{"formula": "Ga2NbSbO8", "sg": "#3", "xc": "DFT-r2SCAN", "computed VBM–CBM gap [eV]": 3.61}
{"formula": "CsSn2Br5", "sg": "#140", "xc": "DFT-HSE06", "computed VBM–CBM gap [eV]": 3.17, "expt.": "optical gap 3.3 eV (powder, diffuse reflectance)"}
{"formula": "KGeSb", "sg": "#186", "xc": "r2SCAN+rVV10", "formation energy from the elements [eV atom⁻¹]": -0.33}
{"formula": "potassium iodoplatinate (K2PtI6)", "sg": "#225", "xc": "r2SCAN+rVV10", "volume [A^3/atom]": 38.1, "expt.": "K2PtI6 (P4/mnc): volume 37.90 Å³/atom (diffraction)"}